Computed values

Crystal & Space group & Case & Functional & Remark & Result & measured \\
\hline
CoFe & C2/m & - & DFT-PBEsol & - & density ρ 9.678 g/cm³; mean nearest-neighbour distance 2.376 Å; unit cell dimension a 8.784 Å; cell parameter along the b axis 2.426 Å; c-axis lattice parameter 4.204 Å; conventional unit-cell parameter β 118.4 deg & CoFe (phase not stated): density = 8031 kg/m³ \\
PbGeP2 & No. 122 & - & LAK & - & formation enthalpy 0.1 eV atom⁻¹ & - \\
SnBr2I2 & No. 15 & - & DFT (LDA) & doubtful: it includes the strain energy of another functional's geometry & formation enthalpy -0.9 eV atom⁻¹ & - \\
VCo4Ga3 & No. 139 & - & r²SCAN+SOC & - & electronic density of states near the Fermi level (within about 0.2 eV) 0.339 states/eV per atom; largest local spin magnetic moment μ_spin 0.783 μ_B; largest orbital moment magnitude on any atom 0.017 μ_B & - \\
Ga2InB3N6 & No. 189 & - & r²SCAN+D3(BJ) & - & average volume per atom 13 Å³/atom & - \\
ordered Mg1.5Zn0.5PbS2Se & No. 1 & - & AM05 & - & hole effective mass m_h* harmonically averaged over directions 1.155 mₑ & - \\
AgInSn & No. 216 & - & DFT-r2SCAN & - & formation enthalpy 0.0 eV atom⁻¹ & - \\
Ti2ZrSeTe5 & No. 156 & - & vdW-DF3-opt2 & - & electronic density of states near the Fermi level (within about 0.2 eV) 0.454 states/eV per atom & - \\
UCo2 & Fd-3m & - & PBEsol+SOC & doubtful & net spin moment 0.0 μ_B/atom & - \\
Ag2SnPbTe4 & No. 42 & - & PET-OMat-S (machine-learned potential) & - & lowest q = 0 optical phonon frequency ν_opt (minus sign if imaginary) 12.62 cm-1 & - \\
Cd6ZnS2Se5 & No. 160 & (0001) in-plane biaxial strain of -3.6%, no out-of-plane cell relaxation & DFT-PBEsol & - & conduction-band effective mass 0.08 mₑ & - \\
C24H20Si & P-421c & +1% biaxial strain in the (110) plane, other dimensions held & r²SCAN+D3(BJ)-ATM & - & hole effective mass m_h* harmonically averaged over directions 2.879 mₑ & - \\
iron monoxide & No. 194 & parallel spin configuration & DFT (LDA) & - & calculated electronic band gap 0.0 eV & - \\
Y5ScSb6 & No. 12 & - & DFT-PBEsol & - & electronic density of states near the Fermi level (within about 0.4 eV) 0.177 states/eV per atom & - \\
Nb7Mo & P4/mmm & +1.5% biaxial strain in the (110) plane & DFT-HSE06 & doubtful & elastic strain energy 4.530 meV/atom & - \\
Ba2CoPtN & No. 123 & P = 4 GPa & MACE-MPA-0 (machine-learned potential) & - & average volume per atom 22 Å³/atom & - \\
CTe2 & Cmce & - & SCAN+rVV10 & - & average volume per atom 33 Å³/atom & - \\
Sr2Cu2ZrSe5 & No. 12 & +3% axial strain along [010] at fixed cross-section & DFT-HSE06 & - & calculated direct band gap 0.983 eV & - \\
SrCu2GeSb2 & No. 164 & +2% (0001) biaxial strain & r²SCAN+SOC & - & average volume per atom 23 Å³/atom & - \\
ordered In0.25Ga0.75As0.25Sb0.75 & No. 156 & - & rSCAN & - & 589 nm reflectivity 39.83 %; index of refraction n for 589 nm light 4.288; optical constant k at λ = 589 nm 0.737; index of refraction n for 193 nm light 0.961; optical constant k at λ = 193 nm 2.377 & - \\
MoRu2Al6 & No. 69 & -1% (001) biaxial strain & SevenNet-l3i5 (machine-learned potential) & - & average volume per atom 14 Å³/atom & - \\
kaliochalcite (KH3Cu2S2O10) & - & - & PBEsol+SOC & - & largest local spin magnetic moment μ_spin 0.634 μ_B; largest orbital moment magnitude on any atom 0.070 μ_B & - \\
Ni5Cu7 & P3m1 & - & vdW-DF2 & - & electronic density of states near the Fermi level (within about 0.4 eV) 0.935 states/eV per atom; DOS spin polarization near E_F -27.91 %; largest local spin magnetic moment μ_spin 0.395 μ_B & - \\
Pb3Ni2Se5 & No. 65 & - & rev-vdW-DF2 & - & electronic density of states near the Fermi level (within about 0.2 eV) 0.682 states/eV per atom & - \\
chalcostibite copper antimony disulphide & - & -2.4% [010] uniaxial strain & M06-2X & - & calculated direct band gap 4.419 eV & unstrained CuSbS2 (Pnma): smallest direct gap = 1.45 eV (powder, diffuse reflectance) \\
KNaMnCl6 & P312 & - & HISS & - & largest local spin magnetic moment μ_spin 3.337 μ_B & - \\
Mg3YLu2Pd2Au & No. 38 & - & PET-OMat-S (machine-learned potential) & - & formation enthalpy -0.7 eV atom⁻¹ & - \\
AgAuN2O6 & No. 3 & P = 8 GPa & DFT-PBEsol & - & average volume per atom 11 Å³/atom & - \\
Pt2PdSe6 & No. 163 & - & MACE-MPA-0 (machine-learned potential) & doubtful: it includes the strain energy of another functional's geometry & formation enthalpy -0.3 eV atom⁻¹ & - \\
Ti3NbSiC2 & Cmcm & - & DFT-PBEsol & - & lowest q = 0 optical phonon frequency ν_opt (minus sign if imaginary) 110.2 cm-1 & - \\
Pd2AlSn & P21/c & -2.4% uniaxial strain along [001], other dimensions held & DFT-r2SCAN & doubtful & electronic density of states near the Fermi level (within about 0.4 eV) 0.251 states/eV per atom; elastic strain energy 6.263 meV/atom & - \\
Rb2MnI4 & I4/mmm & - & MACE-MPA-0 (machine-learned potential) & not the ground state & elastic stiffness coefficient c44 6.66 GPa; Poisson's ratio (Voigt–Reuss–Hill average) 0.271; longitudinal wave velocity of the polycrystalline aggregate 2.570 km/s; polycrystalline transverse sound velocity 1.440 km/s; θ_D from the mean sound velocity 134.1 K & - \\